Simulation summary

Crystal  Space group  Case  Functional  Remark  Result  lab value
Ga₂O₃  #60  -2% strain applied along the [001] axis  MACE-MPA-0 (machine-learned potential)  without LO-TO splitting  highest zone-center phonon 704 cm-1  unstrained Ga2O3 (monoclinic beta, C2/m): highest zone-centre phonon = 766.7 cm⁻¹ (single crystal, 300 K, Raman scattering)
K2CuIrH6  P-3m1  +0.5% biaxial strain in the (0001) plane  PBEsol+SOC  -  volume 14 Å³/atom  -
MoAs2  P-6m2  on the lattice of CrAs2  DFT-PBEsol  -  lowest optical phonon at the zone centre (negative if imaginary) 185.2 cm⁻¹  -
SnHf₂S₃Se₃  #156  +3% biaxial strain parallel to (0001), zero out-of-plane strain  r²SCAN+D3(BJ)  -  computed smallest direct gap 1.274 eV  -
SnCd₂GeP₄  #82  -  DFT-r2SCAN  -  electron effective mass 0.09 m_e  -
ZrScSi₂As₂  #99  -  DFT-HSE06  -  computed band gap 0.0 eV  -
HHgCl3  P-1  at 1.5 GPa  rVV10  -  computed band gap 2.2 eV  -
Be₂Li₂PAs  #187  -  rSCAN  -  electron effective mass 0.31 m_e  -
BeZn2CdTe4  P-42m  -  DFT-r2SCAN  without LO-TO splitting  highest zone-center phonon 398 cm-1  -
CuCaF₆  #148  -  DFT-r2SCAN  -  volume 13 Å³/atom  -
TaInO₄  #65  keeping the GaTaO₄ lattice  DFT-r2SCAN  -  lowest optical phonon at the zone centre (negative if imaginary) -145.3 cm⁻¹  -
In₉Al₃Ru₄  #1  biaxially strained by +2.4% in the (001) plane  DFT-r2SCAN  -  energy relative to the unstrained cell 11.90 meV/atom; mean in-plane stress, positive in tension 3.587 GPa  -